First-principles data

Formula & Space group & Case & Method & Remark & Average volume per atom [Å^3/atom] & experimental value \\
\hline
WNb$_2$Mo$_3$ & Amm2, no. 38 & - & PET-MAD-S 1.6 (machine-learned potential) & - & 16 & - \\
MgCd2BiClI2 & Pm & - & r²SCAN & - & 39 & - \\
MnP-type NiSi & - & - & HISS & - & 12 & volume 12.10 Å³/atom (diffraction) \\
InAl$_2$NAs$_2$ & P3m1, no. 156 & - & PET-OMat-S (machine-learned potential) & - & 21 & - \\
Sr$_2$CoPdN & P4/mmm, no. 123 & - & r²SCAN & - & 20 & - \\
Ti$_3$Nb$_3$Ir$_2$ & R32, no. 155 & - & MACE-MPA-0 (machine-learned potential) & - & 16 & - \\
Y$_2$CuGa & Fm$\bar{3}$m, no. 225 & - & HSE & - & 22 & - \\
monoclinic WO3 & P21/c & +3% uniaxial strain along [010] & HSE & - & 14 & unstrained WO3 (P21/c): volume 13.22 Å³/atom (diffraction) \\
Cu$_2$ZnGeTe$_4$ & I$\bar{4}$, no. 82 & -0.5% biaxial strain in the (110) plane & GGA-PBEsol & - & 26 & - \\
ε-InSe & P-6m2 & - & rVV10 & - & 31 & - \\
Sr$_2$Zn$_2$BiSbF$_2$ & P4mm, no. 99 & - & HSE & - & 23 & - \\
ZnTe & P63mc & - & r²SCAN+D3(BJ)-ATM & - & 28 & ZnTe (F-43m): volume 28.22 Å³/atom (diffraction) \\
RbTlIn$_2$Se$_2$ & P$\bar{1}$, no. 2 & - & GGA-PBEsol & - & 30 & - \\
InSb-IV & Cmcm, no. 63 & +1.2% uniaxial strain along [001] & HSE & - & 28 & unstrained InSb (F-43m): volume 33.98 Å³/atom (diffraction) \\
Hf$_2$RuZn & Fm$\bar{3}$m, no. 225 & - & TM & - & 17 & - \\
NaCdP & P6$_3$/mmc, no. 194 & - & vdW-DF & - & 24 & - \\
NbMo$_3$ & Immm, no. 71 & at 8 GPa & HSE & - & 15 & - \\
WAlO$_4$ & C2/m, no. 12 & - & PET-OMat-S+D3(BJ) (machine-learned potential) & doubtful & 10 & volume 9.78 Å³/atom (diffraction) \\
Pb$_3$SeO$_4$I$_2$ & Amm2, no. 38 & - & r²SCAN & - & 22 & - \\
BAl$_3$N$_2$As$_2$ & P3m1, no. 156 & - & HSE & - & 15 & - \\
Mg$_2$TeSe & P4/mmm, no. 123 & - & PET-MAD-S 1.6 (machine-learned potential) & - & 24 & - \\
chalcopyrite AgAlTe$_2$ & - & -1.6% uniaxial strain along [110] & r²SCAN+SOC & - & 31 & unstrained AgAlTe2 (I-42d): volume 29.31 Å³/atom (diffraction) \\
TaGa$_2$Al$_3$ & P$\bar{4}$m2, no. 115 & - & PET-OMat-S (machine-learned potential) & - & 17 & - \\
Zr$_2$NbMo$_3$ & R$\bar{3}$m, no. 166 & - & GGA-PBEsol & - & 18 & - \\
cubic perovskite CsCaCl$_3$ & - & - & r²SCAN & - & 32 & - \\
TiMo2Se6 & P3m1 & - & rVV10 & - & 22 & - \\
SrRuTeO$_6$ & P312, no. 149 & -1.6% uniaxial strain along [0001] & HSE & - & 14 & - \\
Zn$_2$SnGe$_2$O$_8$ & C2/m, no. 12 & - & MACE-MPA-0+D3(BJ) (machine-learned potential) & - & 11 & - \\
Pt5Au & P4/mmm & - & r²SCAN & - & 16 & - \\
hcp Au & - & +0.5% uniaxial strain along [11-20] & SevenNet-0 (machine-learned potential) & - & 18 & unstrained Au (P63/mmc): volume 17.77 Å³/atom (diffraction) \\
MgCdO$_2$ & R3m, no. 160 & at 2 GPa & GGA-PBEsol & - & 14 & - \\
Cu$_2$ZnHfS$_4$ & I$\bar{4}$2m, no. 121 & - & optB88-vdW & - & 20 & - \\